With HSE, we obtain for SrPbH2O2ClBr (space group P3m1) (+1.6% uniaxial strain along [11-20]) a calculated direct gap E_g,dir of 4.801 eV, a directional harmonic mean hole mass ⟨1/m_h*⟩⁻¹ of 1.754 m_e, a total energy per atom referenced to zero strain of 0.601 meV atom⁻¹ and a σ_uniaxial (tensile > 0) of 0.676 GPa.

Measurements on KTaO3 (Pm-3m) find a smallest direct gap of 4.15 eV (295 K, spectroscopic ellipsometry). Calculations on KTaO3 (space group Pm-3m) with r²SCAN0 yield a calculated direct gap E_g,dir of 5.235 eV.

Calculations on monoclinic In2GaTeSe2 (space group Cm, No. 8) with HSE06+D3 yield a calculated direct gap E_g,dir of 1.221 eV.

With rSCAN, we obtain for CuZnHgBSe4 (space group I-4) (-1% uniaxial strain along [100]) a calculated direct gap E_g,dir of 0.577 eV.